| Crystal | Space group | System | Theory | Remark | Result | observed |
|---|---|---|---|---|---|---|
| MgAg$_{2}$SiSe$_{4}$ | I$\bar{4}$2m, #121 | -3% uniaxial strain along [001] | r2SCAN+SOC | - | volume 25.0 Å3/atom | - |
| CsNaAg2Se2 | P-3m1 | - | HSE06 | - | volume 27.2 Å3/atom | - |
| HgZnS2 | Pmn21 | - | Stillinger-Weber (force field) | - | volume 22.3 Å3/atom | - |
| ordered InP$_{0.25}$As$_{0.75}$ | I$\bar{4}$2m, #121 | - | PET-OMAD-S (machine-learned potential) | - | bulk modulus 55 GPa | - |
| CsBeBr$_{3}$ | Cmc2$_{1}$, #36 | - | r2SCAN | - | formation energy -1.68 eV per atom | - |
| Cu$_{2}$GaBTe$_{2}$Se$_{2}$ | C2, #5 | - | PBEsol+D3(BJ) | - | formation energy -0.09 eV per atom | - |
| Mg$_{2}$CdZn$_{2}$Te$_{5}$ | R3m, #160 | - | HSE06 | - | lowest zone-center optical phonon frequency (negative if imaginary) 23.02 cm^-1 | - |
| Na$_{2}$HgGeSSe$_{3}$ | Cm, #8 | - | r2SCAN | doubtful | directional harmonic mean hole mass ⟨1/m$_{h}$*⟩⁻¹ 1.002 m_e | - |
| Rb2Sc2F4Br3Cl | I4mm | -3% biaxial strain in the (001) plane | r2SCAN | - | relative change in the (001) interplanar spacing 1.608 % | - |
| VRh$_{3}$ | P6$_{3}$/mmc, #194 | - | WC | doubtful: it includes the strain energy of another functional's geometry | formation energy -0.40 eV per atom | - |
| PtPb$_{2}$ | Fm$\bar{3}$m, #225 | - | MACE-MPA-0 (machine-learned potential) | - | bulk modulus 58 GPa | - |
| In$_{2}$Ga$_{3}$P$_{3}$Se$_{3}$ | Pmm2, #25 | - | PBEsol | - | volume 23.8 Å3/atom | - |
| YZrCu$_{2}$Ga$_{2}$ | P$\bar{6}$m2, #187 | - | PET-MAD-S 1.6 (machine-learned potential) | - | bulk modulus 94 GPa | - |
| BeHg3S4 | I-42m | -1% biaxial strain in the (001) plane | r2SCAN | - | lowest zone-center optical phonon frequency (negative if imaginary) 26.21 cm^-1 | - |
| Sr$_{3}$Li$_{2}$Mg$_{2}$P$_{4}$ | P$\bar{3}$m1, #164 | - | PET-OMAD-S (machine-learned potential) | - | isotropic shear modulus μ (Hill approximation) 37.06 GPa; Young's modulus E in the Hill approximation 88.53 GPa; elastic stiffness coefficient c$_{11}$ 103.4 GPa; elastic stiffness coefficient c$_{12}$ 25.64 GPa; elastic stiffness coefficient c$_{13}$ 27.36 GPa; elastic stiffness coefficient c$_{33}$ 72.11 GPa | - |
| K2RbBiF6 | R3 | - | r2SCAN | - | effective mass of electrons 1.33 m_e | - |
| IrRhAl$_{4}$ | C2/m, #12 | - | PBEsol | - | density of states N(E) averaged over approximately E$_{F}$ ± 0.2 eV 0.217 states/eV per atom; isotropic shear modulus μ (Hill approximation) 109.3 GPa; Young's modulus E in the Hill approximation 272.9 GPa; directionally averaged bare plasma frequency 4.494 eV; direction-averaged ρλ 18.67 10⁻¹⁶ Ω m²; VRH Poisson's ratio 0.248 | - |
| La$_{3}$Ni$_{2}$Au | P4/mmm, #123 | - | HISS | - | elastic stiffness coefficient c$_{33}$ 113.1 GPa; elastic stiffness coefficient c$_{44}$ 8.00 GPa; VRH Poisson's ratio 0.389; speed of sound (longitudinal, polycrystalline) 3.244 km s⁻¹; polycrystalline shear wave velocity 1.385 km s⁻¹; Debye characteristic temperature from elastic data 161.9 K | - |
| Ti$_{3}$Ru | Cmcm, #63 | - | MACE-MPA-0 (machine-learned potential) | - | lowest zone-center optical phonon frequency (negative if imaginary) 136.3 cm^-1 | - |
| Li$_{3}$Hf$_{2}$ZrSe$_{6}$ | P$\bar{3}$1m, #162 | - | PET-OMAD-S (machine-learned potential) | - | formation energy -1.36 eV per atom | - |
| BaV2O6 | C2/m | - | HSE06 | - | theoretical band gap 4.41 eV | - |
| antiperovskite Mg$_{3}$NSb | - | - | PBEsol0 | - | theoretical direct band gap 2.241 eV | Mg3NSb (Pm-3m): smallest direct gap = 1.3 eV (film, 295 K, optical absorption onset) |
| MgCdZn2S4 | I-42m | -1.5% uniaxial strain along [110] | r2SCAN | - | theoretical direct band gap 2.574 eV | - |
| Cd$_{7}$S$_{2}$Se$_{3}$Te$_{2}$ | R3m, #160 | - | LDA | doubtful: it includes the strain energy of another functional's geometry | formation energy -0.48 eV per atom | - |